Computed values

We ran HSE06 on arsenic(II) sulfide (C2/c, No. 15) and found that its calculated band gap is 2.35 eV. Experimentally, As4S4 (P21/c) has a band gap of 2.4 eV (single crystal, photoconductivity threshold).

We ran r2SCAN on Nb<sub>2</sub>Ti<sub>2</sub>C<sub>3</sub> (R-3m, No. 166) and found that its calculated band gap is 0.00 eV.

We ran r2SCAN on Nb3Fe3Be2B (P-62m) and found that its calculated band gap is 0.00 eV.

We ran PBEsol on Cr<sub>3</sub>B<sub>4</sub> (Immm, No. 71) and found that its calculated band gap is 0.00 eV. As measured, Cr3B4 (Immm) has a band gap of 0 eV (metallic, no gap).

We ran HSE06 on scheelite hafnium germanate and found that its calculated band gap is 6.18 eV.

We ran r2SCAN on NaFeAlH6 (P312) and found that its calculated band gap is 1.71 eV.

We ran r2SCAN on RuP<sub>3</sub> (P-1, No. 2) and found that its calculated band gap is 1.18 eV.

We ran HSE06 on HgNa<sub>2</sub>Te<sub>2</sub> (Ibam, No. 72) and found that its calculated band gap is 1.26 eV.